beta-BaZn2As2, (101) surface plane, 11.7-Å-thick slab by r²SCAN -> calculated bandgap 0.70 eV; vs observed: bulk BaZn2As2 (tetragonal ThCr2Si2-type (beta), I4/mmm): band gap 0.23 eV (ceramic, four-probe dc conductivity)
MoW5 (Cmmm), (010) surface, 13.5 Å film by DFT-LDA -> electronic DOS in a window of about ±0.2 eV centered on the Fermi energy 0.651 states/eV per atom
Sn5Sb (Cm) by GGA-PBE -> formation enthalpy 0.03 eV/atom
CoNiSi4 (R-3m) by rSCAN -> electronic DOS in a window of about ±0.4 eV centered on the Fermi energy 0.173 states/eV per atom
ferruccite (sodium tetrafluoroborate), (001) surface plane, 3.4-Å-thick slab by HSE06@PBE -> calculated bandgap 9.64 eV
In2Ga2PSb3 (R3m), Pb dopant on a Ga site (next to 3 P and 1 Sb), 12.5% Pb doping by optB88-vdW -> electronic DOS in a window of about ±0.4 eV centered on the Fermi energy 0.157 states/eV per atom
WSTe, 2D slab by GGA-PBE (remark: doubtful) -> E_vac − E_VBM 5.67 eV
GeTi2SnO8 (R3m) by MACE-MPA-0 (machine-learned potential) -> volume per atom 25.2 Å³/atom